Calculated properties

[MS1] WNb₅CN₅ in Cm, No. 8, neutral missing nitrogen atom (VN) (site 5 of 5), cell size N_atoms = 36: density of states within about 0.4 eV of the Fermi energy = 0.270 states/eV per atom
[PBEsol] ScZr4Se8 in R-3m, neutral Se vacancy (4-fold site), 26-atom cell: density of states within about 0.4 eV of the Fermi energy = 0.471 states/eV per atom
[r²SCAN-L] PtCo₄Mo in F4̄3m, No. 216, tungsten-on-molybdenum substitution (WMo), 1 out of 4 (remark: doubtful): density of states within about 0.4 eV of the Fermi energy = 1.273 states/eV per atom, spin polarisation near the Fermi level = -48.67 %, M_tot per cell = 19.49 Bohr magnetons, maximum local spin moment = 1.388 Bohr magnetons
[r²SCAN] L12 Ga₃Sc in Pm3̄m, No. 221, zinc-on-gallium substitution (ZnGa), 1 out of 24: density of states within about 0.4 eV of the Fermi energy = 0.315 states/eV per atom
[GAM] Lu2Ir2O7 in Fd-3m: density of states within about 0.4 eV of the Fermi energy = 0.492 states/eV per atom
[SCAN] Al₅InN₅As in P3m1, No. 156, neutral missing nitrogen atom (VN) (site 2 of 5), cell size N_atoms = 36: density of states within about 0.4 eV of the Fermi energy = 0.184 states/eV per atom
[r²SCAN+D3(BJ)] Ga₂ZnMgBa in I4̄m2, No. 119, aluminum-on-gallium substitution (AlGa), doped with 25% aluminum: density of states within about 0.4 eV of the Fermi energy = 0.462 states/eV per atom
[vdW-DF2] NiRuTi₂Ge₂ in Pmn2₁, No. 31, silicon-on-germanium substitution (SiGe) (next to 1 Ni, 3 Ru and 5 Ti), 1 out of 8: density of states within about 0.4 eV of the Fermi energy = 0.695 states/eV per atom
[BEEF-vdW] TaRuSi in Pnma: density of states within about 0.4 eV of the Fermi energy = 0.609 states/eV per atom
[PBEsol] ZnAg₁₄Au in Amm2, No. 38, neutral missing silver atom (VAg) (site 3 of 7), cell size N_atoms = 32: density of states within about 0.4 eV of the Fermi energy = 0.245 states/eV per atom
[HSE06] NbO in Pm3̄m, No. 221, chlorine-on-oxygen substitution (ClO), 1 out of 12: density of states within about 0.4 eV of the Fermi energy = 0.330 states/eV per atom
[MS0] Nb₂Ta₄C₅ in C2/m, No. 12, chlorine-on-carbon substitution (ClC) (site 3 of 3), doped with 6.67% chlorine: density of states within about 0.4 eV of the Fermi energy = 0.314 states/eV per atom
[rev-vdW-DF2] PdRh₂MgB in P4/mmm, No. 123, neutral magnesium antisite on the rhodium site (MgRh), cell size N_atoms = 30: density of states within about 0.4 eV of the Fermi energy = 0.601 states/eV per atom
[HSE06] L10 NiPt in P4/mmm: density of states within about 0.4 eV of the Fermi energy = 0.349 states/eV per atom, spin polarisation near the Fermi level = -36.91 %, maximum local spin moment = 1.325 Bohr magnetons [expt.: Ni0.5Pt0.5 (alloy, Fm-3m): ordered moment = 0.28 μB (for Ni, magnetic diffuse neutron scattering)]
[LDA] C11b AlCr₂ in I4/mmm, No. 139: density of states within about 0.4 eV of the Fermi energy = 0.799 states/eV per atom
[WC] hexagonal Cu₃P, tin-on-phosphorus substitution (SnP), 1 out of 6: density of states within about 0.4 eV of the Fermi energy = 0.189 states/eV per atom
[PBEsol] A15 PtMo₃, palladium-on-platinum substitution (PdPt), 1 out of 8: density of states within about 0.4 eV of the Fermi energy = 0.984 states/eV per atom
[HSE06] CuRuW₂Nb₄ in R3̄m, No. 166: density of states within about 0.4 eV of the Fermi energy = 0.434 states/eV per atom
[LDA] V₅Se₂S₂ in C2/m, No. 12: density of states within about 0.4 eV of the Fermi energy = 0.717 states/eV per atom
[PBEsol] Co2ZrSi2 in I4/mmm, Al substituting for Co, 1 in 10: density of states within about 0.4 eV of the Fermi energy = 0.567 states/eV per atom
[r²SCAN] VTi₂Hf₂N₅ in R3̄m, No. 166: density of states within about 0.4 eV of the Fermi energy = 0.483 states/eV per atom
[HSE06] Mn2FeGaC in P4/mmm: density of states within about 0.4 eV of the Fermi energy = 0.256 states/eV per atom, spin polarisation near the Fermi level = -3.38 %, maximum local spin moment = 3.406 Bohr magnetons
[r²SCAN+D4] La₂BaSe₃ in P3̄m1, No. 164, neutral barium antisite on the lanthanum site (BaLa), cell size N_atoms = 24: density of states within about 0.4 eV of the Fermi energy = 0.403 states/eV per atom
[r²SCAN] Sn₂Ca₄N in I4₁/amd, No. 141: density of states within about 0.4 eV of the Fermi energy = 0.449 states/eV per atom
[HSE06] Ti3Rh2In3 in P-62m, neutral Ti-on-In antisite, 24-atom cell: density of states within about 0.4 eV of the Fermi energy = 0.492 states/eV per atom
[BEEF-vdW] Ni2InBi3 in P42/mcm: density of states within about 0.4 eV of the Fermi energy = 0.568 states/eV per atom
[HISS] AlGaIn₄Sb₆ in C2, No. 5: density of states within about 0.4 eV of the Fermi energy = 0.332 states/eV per atom
[r²SCAN] Y2Pt5Si2 in P4/mmm, Ca substituting for Y (12-fold site), 1 in 8: density of states within about 0.4 eV of the Fermi energy = 0.375 states/eV per atom
[PBEsol] CaCoRuP2 in F222: density of states within about 0.4 eV of the Fermi energy = 0.486 states/eV per atom
[PBEsol] Rh₃Ti₂Mg in P4/mmm, No. 123, neutral titanium antisite on the rhodium site (TiRh) (next to 4 Mg, 6 Rh and 4 Ti), cell size N_atoms = 24: density of states within about 0.4 eV of the Fermi energy = 0.803 states/eV per atom
[r²SCAN+SOC] TlLu₃C in Pm3̄m, No. 221, strontium-on-lutetium substitution (SrLu), 1 out of 24: density of states within about 0.4 eV of the Fermi energy = 0.321 states/eV per atom
[HSE12s] AlCo₂Si₂ in P3̄m1, No. 164: density of states within about 0.4 eV of the Fermi energy = 0.238 states/eV per atom